First-principles data

With HSE, we obtain for Mg2SrCs2S4 (space group C2/m, #12) (+1.6% (001) biaxial strain) a theoretical band gap Eg of 3.6 eV.
Measurements on unstrained PdCoO2 (delafossite, R-3m) find a band gap of 0 eV (metallic, no gap). Calculations on delafossite PdCoO2 (space group R-3m) (+1.5% uniaxial strain along [0001]) with HSE yield a theoretical band gap Eg of 0.0 eV.
Calculations on AgAl (space group I41/amd) with rVV10 yield an electronic DOS in a window of about ±0.2 eV centered on the Fermi energy of 0.365 states/eV per atom.
Calculations on Be2C3 (space group Pnnm) (+1.2% uniaxial strain along [010]) with GGA-PBEsol yield a total (electronic + ionic) dielectric constant of 13.
Calculations on GaAgCl3Br (space group P1, #1) ([100] axis strained uniaxially by +2%) with LDA (remark: doubtful: it relaxed to a cell whose proportions differ from the given one's by over 8%) yield a strain energy Es of 0.143 meV per atom and a uniaxial normal stress (compression negative) of 0.121 GPa.
With r²SCAN, we obtain for AlAuZr (space group P63/mmc, #194) (remark: without LO-TO splitting) a highest phonon wavenumber at q = 0 (without LO–TO splitting) of 331 cm-1.
With LDA (VWN), we obtain for HfNb2 (space group Cmmm) (on the lattice of TaNb2) an electronic DOS in a window of about ±0.2 eV centered on the Fermi energy of 1.412 states/eV per atom.
Calculations on BaP (space group C2/m, #12) with r²SCAN yield a volume per atom of 31 Å^3/atom.
With GGA-PBEsol, we obtain for HfV3CN3 (space group I4mm, #107) (remark: without LO-TO splitting) a highest phonon wavenumber at q = 0 (without LO–TO splitting) of 716 cm-1.
Calculations on Sc6AsPS4 (space group C2/m) with BLYP yield an electronic DOS in a window of about ±0.4 eV centered on the Fermi energy of 0.481 states/eV per atom.
Calculations on Ge2S2SeTe (space group P3m1, #156) (fixed Sn2S2SeTe cell) with rVV10 yield an electronic DOS in a window of about ±0.2 eV centered on the Fermi energy of 0.722 states/eV per atom.
With HSE, we obtain for CsCl-type KH (space group Pm-3m) (+1.2% biaxial strain in the (001) plane) a lowest optical-branch frequency at the BZ center (negative for an imaginary mode) of 364.8 cm-1.
Calculations on NbTaCa2O7 (space group Cm, #8) with DD-r2SCANH yield a theoretical band gap Eg of 7.5 eV.
Calculations on Nowotny–Juza lithium zinc arsenide (at 4.5 GPa) with GGA-PBEsol yield a lowest optical-branch frequency at the BZ center (negative for an imaginary mode) of 204.9 cm-1 and a double refraction (ne − no) of 0.000.
With SOGGA, we obtain for Ta4C (space group I41/amd, #141) (fixed V4C cell) an electronic DOS in a window of about ±0.2 eV centered on the Fermi energy of 0.596 states/eV per atom.
With HSE, we obtain for Nb3TaAsSb3 (space group Pmm2, #25) an electronic DOS in a window of about ±0.2 eV centered on the Fermi energy of 0.185 states/eV per atom.